Compound, Space group, System, expt., Theory, Result
NiAs-type MoN, P63/mmc, -2% strain applied along the [1-100] axis, unstrained MoN (P63mc): volume = 10.01 Å³/atom (diffraction), PBE, atomic volume 10 Å³/atom
delta-SnAu, -, at 1 GPa, SnAu (P63/mmc) at ambient pressure: volume = 22.35 Å³/atom (diffraction), revTPSS, atomic volume 22 Å³/atom
Hg2STe, P4/mmm, -, -, SCAN, density of states within about 0.2 eV of the Fermi energy 0.435 states/eV per atom; mean Fermi velocity ⟨v_F⟩ 7.330 10⁵ m/s
Fe2Ni5, R-3m, -, -, PBEsol, net magnetic moment μ 1.1 Bohr magnetons per atom